Computed values

AlTaRuCo<sub>5</sub> in Pmm2 by DFT-PBEsol -> calculated band gap 0.00 eV
In<sub>2</sub>PAs in P3m1, P3m1-type order, 12% pairs of dissimilar atoms by WC (remark: doubtful: it includes the strain energy of another functional's geometry) -> E − E(P3m1 order, 25% unlike pairs) -0.188 meV atom⁻¹
Hf<sub>3</sub>Cu<sub>4</sub>As<sub>2</sub> in P-62m by PET-OMAD-S (machine-learned potential) -> minimum optical phonon frequency ω<sub>min</sub> at the Γ point (imaginary modes negative) 82.35 cm^-1
Co<sub>2</sub>NiSi<sub>6</sub> in Cmmm by DFT-PBEsol -> formation energy -0.57 eV/atom
Sc<sub>4</sub>InN<sub>5</sub> in R-3m, biaxially strained by -3% in the (0001) plane, cell otherwise fixed by DFT-PBE -> mean distance to the closest neighbouring atom 2.222 Å, shortest center-to-vertex distance in the In coordination polyhedron 2.283 Å, first-shell In bond distance (max.) 2.283 Å
SrCaZr<sub>2</sub>O<sub>6</sub> in Cmmm by DFT-PBE -> harmonic average of the effective mass of holes over crystal directions 1.301 mₑ, ΔE (vs. P4/mmm phase) -62.82 meV atom⁻¹
InScN<sub>2</sub> in R3m by hybrid DFT (HSE06) -> calculated band gap 2.22 eV
CoPt2Al in P3m1, at 10 GPa by EAM (force field) -> mean atomic volume 13.6 Å3/atom
SrCo<sub>2</sub>Ge<sub>2</sub> in I4/mmm by DFT-PBE -> mean atomic volume 17.8 Å3/atom
HfSiO<sub>4</sub> (hafnium silicate) in P-6m2 by PET-OMat-S (machine-learned potential) -> mean atomic volume 23.3 Å3/atom [experimental value: HfSiO4 (I41/amd): volume = 10.73 Å³/atom (diffraction)]
cubic perovskite lead metastannate by DFT (r2SCAN) -> formation energy -1.55 eV/atom
MgZnPt<sub>6</sub>O<sub>8</sub> in Pm-3 by LDA (VWN) (remark: doubtful) -> DOS within ~0.4 eV of E<sub>F</sub> 0.310 states/eV per atom
Pb<sub>2</sub>WTeO<sub>8</sub> in I-4 by DFT (r2SCAN) -> ρ 7.792 g/cm³, mean distance to the closest neighbouring atom 1.949 Å, a-axis length 5.504 Å, c-axis length 12.02 Å, average nearest-neighbor distance at the 8-coordinate Pb site 2.624 Å
LuAlO<sub>3</sub> (LuAP) in P6<sub>3</sub>/mmc by PBE+D3(BJ) -> harmonic average of the effective mass of holes over crystal directions 1.203 mₑ
Mg<sub>4</sub>ZnO<sub>5</sub> in R-3m, under uniaxial strain of -1% in the [0001] direction by SevenNet-0 (machine-learned potential) -> mean atomic volume 9.7 Å3/atom
Cs<sub>2</sub>LiInCl<sub>6</sub> in Fm-3m, at 1.5 GPa by r2SCAN+SOC -> mean atomic volume 26.2 Å3/atom [experimental value: Cs2LiInCl6 (R-3m) at ambient pressure: volume = 28.02 Å³/atom (diffraction)]
GaBP2 in R3m by DFT (LDA) (remark: without LO-TO splitting) -> highest phonon wavenumber at q = 0 (without LO–TO splitting) 732 cm^-1
SrAg<sub>4</sub>SbBi in R3m by SCAN -> DOS within ~0.2 eV of E<sub>F</sub> 0.164 states/eV per atom
3C-silicon carbide by DFT-PBE -> bulk elastic modulus 212 GPa [experimental value: bulk modulus = 225 GPa (zinc blende (3C, beta), quoted earlier experiment)]
Mo<sub>2</sub>S<sub>3</sub>Te, two-dimensional structure, in-plane strain: +3%, biaxial by HSE06@PBE -> ionization potential (IP) 5.47 eV
TaSi<sub>2</sub>CGe<sub>2</sub> in P3m1, -4.5% (0001) biaxial strain by rSCAN -> DOS within ~0.4 eV of E<sub>F</sub> 0.365 states/eV per atom
HfTi<sub>3</sub>Si<sub>2</sub>Ge<sub>2</sub> in Pmmm by PET-OMat-S (machine-learned potential) -> formation energy -0.47 eV/atom
CoNiSi<sub>4</sub> in P4/mmm by MACE-MPA-0 (machine-learned potential) -> mean atomic volume 13.1 Å3/atom
delta-titanium nitride, biaxially strained by -4.5% in the (001) plane, cell otherwise fixed by MEAM (force field) -> elastic strain energy 102.4 meV atom⁻¹, mean in-plane stress σ<sub>∥</sub> (positive = tensile) -43.17 GPa
Ti<sub>4</sub>C<sub>3</sub>N in Pm-3m, in the Zr<sub>4</sub>C<sub>3</sub>N lattice by DFT (r2SCAN) -> DOS within ~0.2 eV of E<sub>F</sub> 0.281 states/eV per atom
orthorhombic tridymite (silica) in C222<sub>1</sub>, under uniaxial strain of -2% in the [001] direction by Tersoff (force field) -> elastic strain energy 0.960 meV atom⁻¹, applied uniaxial stress (σ > 0 for tension) -0.989 GPa
Sn2GeSi in Pm by WC -> formation energy 0.10 eV/atom
Sn2PbSi5 in Cm by DFT-PBEsol -> DOS within ~0.2 eV of E<sub>F</sub> 0.080 states/eV per atom
Rb6Mn2O7 in P21/c by PBE+U -> mean atomic volume 21.5 Å3/atom
SiAsCl in Ima2 by PBE+D3(BJ) -> mean atomic volume 26.7 Å3/atom
V4GaS8 in F-43m by DFT-PBEsol -> magnetization M 0.38 μ_B/atom [experimental value: saturation moment per atom = 0.062 μB]
rock-salt ZrN in Fm-3m, +2.25% uniaxial strain along [001] by PET-OMAD-S (machine-learned potential) (remark: without LO-TO splitting) -> highest phonon wavenumber at q = 0 (without LO–TO splitting) 501 cm^-1